First-principles data

| formula | space group | case | functional | remark | result | experiment |
|---|---|---|---|---|---|---|
| Zr2PdAl3 | No. 166 | ε = +3% along [1-100], all other strain components zero | PET-OMat-S (machine-learned potential) | - | elastic strain energy 9.645 meV per atom; uniaxial tensile stress (negative in compression) 5.714 GPa | - |
| Sn3Si5 | I-42m | - | DFT-HSE06 | - | enthalpy of formation 0.13 eV/atom | - |
| β-CuCNS | No. 160 | - | DD-RSH-CAM | - | theoretical VBM–CBM gap 4.73 eV | band gap = 3.6 eV (beta, hexagonal (rhombohedral), powder, UV-visible absorption) |
| Ta2Ti | No. 139 | - | DFT-r2SCAN | without LO-TO splitting | top zone-centre optical mode 209 cm⁻¹ | - |
| Nb2VAl3 | No. 12 | - | SCAN+rVV10 | - | enthalpy of formation -0.32 eV/atom | - |
| AlN | P42/mnm | -3% uniaxial strain along [110] | DD-RSH-CAM | - | theoretical lowest direct band-gap energy E_dir 6.126 eV | AlN (F-43m): smallest direct gap = 5.93 eV (film, spectroscopic ellipsometry) |
| Hg2Zn3S2Se3 | R3m | - | DFT-PBEsol | - | frequency of the lowest Γ-point optical mode (negative values denote imaginary frequencies) 21.06 cm⁻¹ | - |
| In2ZrF6 | No. 164 | biaxial ε_∥ = -1.2%, (0001) plane | r2SCAN+rVV10 | - | frequency of the lowest Γ-point optical mode (negative values denote imaginary frequencies) 30.31 cm⁻¹ | - |